DFT results

[TASK] CdGaAsS (space group R3m): theoretical direct–fundamental bandgap difference (TASK) = 0.00 eV
[Boltzmann equation in the hybrid HSE06] GeV2O6 (space group P-1), temperature: 300 (remark: without scattering by spins): mean phonon thermal conductivity at 300 K from Boltzmann transport with the HSE06 hybrid functional = 12.77 W/(m·K), LTC in the most thermally resistive direction at 300 K from the phonon Boltzmann equation at the HSE06 level = 7.91 W/(m·K), HSE06 Boltzmann-transport lattice thermal conductivity anisotropy (highest/lowest direction) at 300 K = 2.43
[HSE06 hybrid DFT] magnesite (MgCO3) (space group R-3c): theoretical minimum direct energy gap = 7.69 eV
[r2SCAN meta-GGA] SrCeO3 (space group Pnma): low-frequency dielectric constant = 27.4
[r2SCAN meta-GGA] ScNi2Al (space group Fm-3m): r2SCAN resistivity of a square wire of width 8 nm at 300 K, including any spin-orbit correction = 18.0 μΩ-cm, electron Drude lifetime τD at T = 300 K from r2SCAN, with spin–orbit correction if any = 12.5 fs, r2SCAN Ziman electron-phonon resistivity at 77 K, SOC-corrected where applicable = 2.29 μΩ-cm, ωp (r2SCAN + SOC correction, if any) = 5.41 eV, (1/ρ)(dρ/dT) of the phonon-limited resistivity at 300 K in r2SCAN with any SOC correction = 0.358 % per K, ratio of worst-direction to best-direction resistivity in r2SCAN, after any SOC correction = 1.00
[HSE06 hybrid DFT] Cu2BeSnS4 (space group I-4): enthalpy of formation = -0.63 eV/atom
[Boltzmann equation in the hybrid HSE06, with V's mass set to 27] AlVO3 (space group R-3), temperature: 300, mass of: V, mass: 27.0 (remark: without scattering by spins): direction-averaged lattice thermal conductivity κ_lat at 300 K from the HSE06 phonon BTE with one element's atomic mass altered = 25.53 W/(m·K), largest principal value of the HSE06 BTE lattice thermal conductivity tensor at 300 K after mass substitution on one element = 25.95 W/(m·K), smallest principal value of the HSE06 BTE lattice thermal conductivity tensor at 300 K with the mass of one element artificially altered = 25.08 W/(m·K), lattice thermal conductivity anisotropy ratio κ_max/κ_min at 300 K (BTE, HSE06, one element's mass changed) = 1.03, average isotopically pure lattice thermal conductivity at 300 K (BTE, HSE06, atomic mass of one element changed) = 25.56 W/(m·K), a-axis phonon thermal conductivity κph at T = 300 K from HSE06 Boltzmann transport with one element's mass artificially changed = 25.36 W/(m·K)
[r2SCAN+rVV10] In3S4 (space group P-43m): magnetic moment per atom = 0.00 μB per atom
[r2SCAN, of the electrons alone, at long wavelengths] ordered Cd0.2Zn0.8O (space group I-4m2): birefringence = 0.014, RI = 2.275
[r2SCAN meta-GGA] ordered NiGe0.25Si0.75(10-2) slab (space group P2_1/m), spin-restricted: E_vac − EF = 5.04 eV
[strained cells' levels (r2SCAN, without spin-orbit coupling)] InSnTe3 (space group R-3), temperature: 900, bands: hse06, carriers: electrons, doping: 19: CBM deformation potential E_def = 4.3 eV
[r2SCAN+U] orthorhombic BiCrO3(100) slab: specific surface energy = 1.17 J/m2
[r2SCAN meta-GGA] TaV2C (space group C2/m): modulus of rigidity = 85 GPa, Young modulus = 226 GPa
[perturbation theory (r2SCAN)] CdInSbTe (space group R3m): electronic contribution to the dielectric constant as entered in AMSET = 11.0
[r2SCAN meta-GGA] 3C-SiC (space group F-43m): r2SCAN electron-phonon coupling constant λ at a doping of 0.1 holes per atom = 0.38, r2SCAN logarithmically averaged phonon energy ħω_log at a doping of 0.1 holes per atom = 58.7 meV, Tc (anisotropic, r2SCAN, 0.1 holes/atom) = 1.7 K, SC transition temperature (r2SCAN, hole-doped, 0.1 h⁺/atom) = 1.7 K; vs experimental value: SiC (3C, F-43m): superconducting temperature = 1.4 K (heavily boron-doped bulk, effective B concentration above 1e21 cm-3, approximate)
[r2SCAN+U] Nd2NiMnO6 (space group P2_1/c) (remark: 4f moments left out): magnetic moment per atom = 0.50 μB per atom
[r2SCAN meta-GGA] FeSi4P4 (space group P1), (101) surface, no spin (remark: may be polar): specific surface energy = 1.40 J/m2
[r2SCAN meta-GGA] L10 PdZn (space group P4/mmm): average volume per atom = 13.9 A^3/atom; vs experimental value: volume = 14.06 Å³/atom (diffraction)
[r2SCAN meta-GGA] ScTaC (space group P-3m1): ρ = 8.54 g/cc, energy relative to the most stable decomposition products = 5 meV atom⁻¹, D(EF) = 0.36 per eV per atom
[r2SCAN meta-GGA] NaLiZn3O4 (space group Cm): r2SCAN Boltzmann-transport lattice thermal conductivity κl along the best-conducting direction at 300 K = 3.85 W/(m·K)
[r2SCAN+rVV10] CdGeP2 chalcopyrite(110) slab: IP = 5.61 eV
[r2SCAN meta-GGA] Ba8Pt5 (space group Amm2): modulus of rigidity = 13 GPa, Young modulus = 34 GPa
[revTPSS] Sc4CoNi2 (space group I4/mmm): ρ = 5.08 g/cc, D(EF) = 0.81 per eV per atom
[r2SCAN, from the Fermi surface] LiAu3 (space group Pm-3m): mean plasma energy ħω_p = 6.65 eV
[DFT (PBEsol)] ordered HgGe0.5Si0.5As2 (space group I-4), wavelength: 633, thickness: 10 (remark: only rough, in a semimetal): intermediate principal plasma energy normalized to the largest = 0.77
[r2SCAN+rVV10] RbRhBi3 (space group P2_1/m): ⟨ε2^inter⟩ (λ = 800–2500 nm) = 17.5, spectrally averaged (700–1350 nm) volume-normalised absorption of a small nanosphere in water = 5.81 μm² per μm³, spectrally averaged (400–700 nm) volume-normalised absorption of a small nanosphere in water = 13.8 μm² per μm³
[ensemble Monte Carlo (on r2SCAN's valleys corrected by HSE06, with an input set by hand)] Ag2HgSiSe3S (space group Cm), bands: hse06, direction: fastest, kelvin: 300, field: 100, length: 50, deformation: 0.6 (remark: with an input chosen by hand, with imaginary phonons left out): Monte Carlo electron mobility along the field = 570 cm2/V·s
[r2SCAN meta-GGA] Ti4Ir3(110) slab (space group I4/mmm): specific surface energy = 2.07 J/m2
[HSE06 hybrid DFT] tetragonal SrHfO3 (space group I4/mcm): theoretical band gap = 5.72 eV; vs experimental value: SrHfO3 (cubic perovskite, Pm-3m): band gap = 6.1 eV
[r2SCAN meta-GGA] NiTi6N4 (space group Cmcm): ρ = 5.55 g/cc, energy relative to the most stable decomposition products = 2 meV atom⁻¹, E_coh = 6.29 eV/atom, D(EF) = 0.47 per eV per atom
[r2SCAN meta-GGA] scheelite-type BaWO4 (space group I4_1/a): optical permittivity ε_opt = 3.27, min. optical phonon freq. (Γ point) = 62 cm^-1, highest phonon frequency at Γ with the non-analytical term correction = 938 cm^-1
[r2SCAN+rVV10] BaIn2Ge2 (space group P-3m1): average volume per atom = 28.1 A^3/atom